First-principles data

crystal & symmetry & theory & calculated band gap [eV] & measured \\
\hline
cubic ScY3O6 & #206 & r2SCAN & 4.3 & - \\
orthorhombic SnBe2Cs4GeTe8 & #22 & HSE06 & 1.7 & - \\
rhombohedral aluminum arsenite & #148 & DD-r2SCANH with spin-orbit coupling & 6.7 & - \\
Rb2GeCl6 & Fm-3m & DD-RSH-CAM with spin-orbit coupling & 5.2 & - \\
Hg5S4O14 & P-1 & rev-vdW-DF2 & 2.5 & - \\
KOF & I4mm & HSE06 & 5.1 & - \\
monoclinic KAsP2O7 & #15 & r2SCAN & 5.2 & - \\
orthorhombic SrPbO3 & Pnma & HSE06 & 1.4 & band gap 1.76 eV (optical) \\
rhombohedral Th2SrB2O8 & #166 & HSE06 & 5.0 & - \\
AgCdTiNbO6 & R3 & HSE06 & 3.6 & - \\
IrPtP4 & Pbca & HSE06 & 1.3 & - \\
trigonal Mn2HgS3 & #156 & HSE06 & 1.6 & - \\
orthorhombic SnIn3O6 & #73 & r2SCAN & 0.0 & - \\
SrNi3Sb3 & Pm-3 & r2SCAN & 0.0 & - \\
W2Ir3B5 & Imm2 & r2SCAN+rVV10 & 0.0 & - \\
InGe2As & Pmn21 & HSE06 & 0.4 & - \\